Simulation summary

* antifluorite dimagnesium silicide: DFT (PBEsol) minimum optical phonon frequency ω_min at the Γ point (imaginary modes negative) 259.1 cm-1
* MoSSe, sheet: HSE06@PBE (remark: doubtful) ionization potential (IP) 6.16 eV
* FeCoSi4 (space group R-3m), -1.2% uniaxial strain along [1-100]: DFT (PBE) D(E) averaged from about 0.2 eV below to about 0.2 eV above E_F 0.590 states/eV per atom
* wurtzite gallium monoarsenide (space group P6_3mc): HSE03 theoretical E_g (direct) 0.867 eV [experiment: GaAs (zincblende, F-43m): band gap 1.43 eV]
* molybdenum vanadium sulfide MoVS4 (space group P-6m2), under an applied pressure of 1 GPa: DFT-LDA net magnetic moment μ 0.00 Bohr magnetons per atom
* germanium-IV: Tersoff (force field) Voigt–Reuss–Hill shear modulus 37.67 GPa, Young's modulus E in the Hill approximation 96.28 GPa, energy per atom referenced to the P63/mmc structure 262.9 meV atom⁻¹ [experiment: Ge (Fd-3m): shear modulus 55.7 GPa (isotropic average), Young's modulus 133 GPa (single crystal, 298 K, whisker, along its axis)]
* cesium gold cadmium sulfide Cs2Au4CdS4 (space group Ibam): vdW-DF-cx theoretical E_gap 2.14 eV
* iron nickel boride FeNiB2 (space group I-4m2), (001) plane strained biaxially by -2.4%: PET-OMat-S (machine-learned potential) energy relative to the unstrained structure 11.98 meV atom⁻¹, direction-averaged in-plane stress σ_ip (positive for tension) -10.43 GPa
* CsAlO2 (caesium aluminate) (space group Fd-3m), (001) plane strained biaxially by -1%: DFT (PBEsol) average volume per atom 16.6 A^3/atom [experiment: unstrained CsAlO2 (Fd-3m): volume 16.60 Å³/atom (diffraction)]
* ordered Si0.5Ge0.5 (space group Pmma), (010) plane strained biaxially by +2%: GFN1-xTB (tight binding) average volume per atom 23.7 A^3/atom
* Zr6FeTe2 (space group P-62m), +1.5% uniaxial strain along [1-100]: DFT (PBEsol) cell parameter a 7.814 Å, c-axis length 3.546 Å, crystallographic density D_x 7.681 g/cc, ⟨d_NN⟩ 2.780 Å, shortest Te–X distance (X in the first shell) 2.944 Å, longest Te–neighbour distance in the first coordination sphere 3.048 Å [experiment: unstrained Zr6FeTe2 (P-62m): a = 7.757, c = 3.625 Å (powder XRD)]
* intermetallic RuNi (space group R-3m), (0001) plane strained biaxially by -1%: SevenNet-0 (machine-learned potential) average volume per atom 12.4 A^3/atom
* 3C-SiC (space group F-43m), -0.75% uniaxial strain along [110]: r2SCAN meta-GGA theoretical E_g (direct) 4.982 eV [experiment: unstrained SiC (3C, F-43m): smallest direct gap 6.0 eV (298 K)]
* strontium aluminum telluride SrAl2Te4 (space group I422): DFT (PBEsol) bulk modulus B 28 GPa
* Cd2Zn3Se4Te (space group Imm2), +3% biaxial strain in the (001) plane: revPBE average volume per atom 29.4 A^3/atom
* Ag4PdNiSn2 (space group P-4m2): DFT (PBEsol) formation energy from the elements -0.12 eV per atom
* zirconium ruthenium nitride ZrRu2N3 (space group I4/mmm): DFT (PBE) formation energy from the elements -0.08 eV per atom
* Hg3Te2S (space group P-3m1), in the unit cell of In3Te2S: r2SCAN meta-GGA (remark: doubtful) D(E) averaged from about 0.2 eV below to about 0.2 eV above E_F 0.490 states/eV per atom
* Bi2Te3, sheet: DFT (PBEsol) ionization potential (IP) 5.27 eV
* zinc-blende AlAs (space group F-43m), at 3 GPa: DFT-LDA static relative permittivity 11.2 [experiment: AlAs (zincblende, F-43m) at ambient pressure: static permittivity 10.1 (300 K)]
* ordered In0.2Ga0.8Sb (space group Cm): DFT (PBE) (remark: doubtful: it includes the strain energy of another functional's geometry) formation energy from the elements -0.13 eV per atom
* intermetallic SrHg (space group Pm-3m): PET-OMAD-S (machine-learned potential) average volume per atom 30.0 A^3/atom [experiment: volume 30.93 Å³/atom (diffraction)]
* PbS (space group Fm-3m), on the lattice of BaS: DFT (PBE) ⟨d_NN⟩ 3.223 Å, mean Pb-site bond distance (CN = 6) 3.223 Å
* Cd2Os2O7 (cadmium osmate) (space group Fd-3m), uniaxial strain ε = -2% along [111]: DFT (PBEsol) cell parameter a 10.16 Å, crystallographic density D_x 9.092 g/cc, ⟨d_NN⟩ 1.996 Å, shortest Cd–X distance (X in the first shell) 2.177 Å, longest Cd–neighbour distance in the first coordination sphere 2.207 Å, mean transverse strain ε_trans 0.577 % [experiment: unstrained Cd2Os2O7 (pyrochlore, Fd-3m): a = 10.16 Å]
* CuBS2 (space group I-42d), -0.5% biaxial strain in the (001) plane: DFT (PBEsol) (remark: doubtful) (001) out-of-plane strain 0.540 %
* ordered Si0.5Sn0.5 (space group C2/m): r2SCAN meta-GGA average volume per atom 27.0 A^3/atom
* TiSn2N4 (space group I-42d): PET-MAD-S 1.6 (machine-learned potential) bulk modulus B 141 GPa
* intermetallic NbWMo2 (space group Cmm2), uniaxial strain ε = -3% along [100]: DFT (PBE) average volume per atom 16.1 A^3/atom
* ordered Ba0.5Sr0.5ZrO3 (space group P4/mmm): r2SCAN meta-GGA crystallographic density D_x 5.731 g/cc, cell parameter a 4.178 Å
* chromium niobium nitride CrNbN2 (space group R-3m), under an applied pressure of 15 GPa: DFT (PBEsol) average volume per atom 9.0 A^3/atom
* calcium lead zirconium oxide CaPbZr2O6 (space group Amm2): SevenNet-0 (machine-learned potential) elastic-constant Debye temperature T_D 374.5 K
* ordered Hf0.25Zr0.25Ti0.5O2 (space group Pm), applied [001]–[010] shear of +4.5%: DFT (PBEsol) theoretical E_gap 3.32 eV